formula; space group; system; functional; remark; result; expt.
CdSiS3; R-3; -; PET-OMat-S+D3(BJ) (machine-learned potential); -; bulk modulus B_0 81 GPa; -
hexagonal CsMgCl3; P6_3/mmc; -; hybrid DFT (HSE06); -; calculated band gap 6.59 eV; band gap 8.5 eV
AcAgOSe; P4/nmm; (110) in-plane biaxial strain of +1.5%; DFT (PBEsol); -; min. optical phonon freq. at Γ (imag. as negative) 41.92 1/cm; -
FeSi2; Fm-3m; -; hybrid DFT (HSE06); -; volume per atom 12.5 Å³ per atom; FeSi2 (P4/mmm): volume 12.88 Å³/atom (diffraction)
In6P2AsSb3; P3m1; -; MS1; -; volume per atom 30.9 Å³ per atom; -
ZnTe; F-43m; +1.5% shear strain between [001] and [110]; DFT (r2SCAN); without LO-TO splitting; highest phonon wavenumber at q = 0 (without LO–TO splitting) 178 1/cm; unstrained ZnTe (F-43m): highest zone-centre phonon 176.8 cm⁻¹ (inelastic neutron scattering at room temperature)
KNaLiP; R3m; -; DFT (PBEsol); -; min. optical phonon freq. at Γ (imag. as negative) 98.94 1/cm; -
FrK3F4; Cmmm; -; DFT (PBEsol); -; elastic Debye temperature θ_D 227.8 K; -
BaSrTi2O6; Fm-3m; -; hybrid DFT (HSE06); -; volume per atom 12.2 Å³ per atom; -
Zr3S2SeTe3; R3; -; rVV10; without LO-TO splitting; highest phonon wavenumber at q = 0 (without LO–TO splitting) 276 1/cm; -
TaNb2V2Mo; Cmmm; -; DFT (r2SCAN); without LO-TO splitting; highest phonon wavenumber at q = 0 (without LO–TO splitting) 226 1/cm; -
Sc3N2; P-3m1; (0001) in-plane biaxial strain of +1.5%; v2-sregTM; -; electronic density of states near the Fermi level (within about 0.2 eV) 0.327 states/eV per atom; -
Sr3AlO; Pm-3m; -; hybrid DFT (HSE06); -; volume per atom 27.8 Å³ per atom; -
NbAl5; P6_322; -; PET-MAD-S 1.6 (machine-learned potential); -; volume per atom 16.0 Å³ per atom; -
Co4Al3Ge; P4/mmm; (001) in-plane biaxial strain of -2%; DFT (PBEsol); without LO-TO splitting; highest phonon wavenumber at q = 0 (without LO–TO splitting) 403 1/cm; -
PdO2; R-3m; with the lattice vectors of NiO2; HSE06+D3; -; calculated band gap 3.04 eV; -
ZrNbVN3; P-3m1; -; hybrid DFT (HSE06); -; calculated band gap 0.00 eV; -
ScIrGa5; P4/mmm; -; DFT (PBEsol); -; "elastic stiffness coefficient c33 173.3 GPa; elastic stiffness coefficient c44 43.58 GPa; Poisson's ratio ν_H in the Hill approximation 0.330; longitudinal wave velocity of the polycrystalline aggregate 4.411 km s⁻¹; aggregate shear-wave velocity V_S 2.223 km s⁻¹; elastic Debye temperature θ_D 289.9 K"; -
HfMoZn4; F-43m; -; SevenNet-0 (machine-learned potential); without LO-TO splitting; highest phonon wavenumber at q = 0 (without LO–TO splitting) 328 1/cm; -
Cs2K2Mg4SbAs3; I4mm; -; MS2; -; calculated band gap 1.40 eV; -
Lu2YBiO6; R3; -; MACE-MPA-0+D3(BJ) (machine-learned potential); -; formation energy -3.25 eV/atom; -
1T-NbTe2; -; under 2 GPa; optB86b-vdW; -; volume per atom 25.3 Å³ per atom; NbTe2 (C2/m) at ambient pressure: volume 26.20 Å³/atom (diffraction)
MgCd4S2Te3; R3m; -; TASK; -; calculated band gap 1.39 eV; -
AlB3N4; P-43m; -; DFT (LDA); -; calculated lowest direct band-gap energy E_dir 3.486 eV; -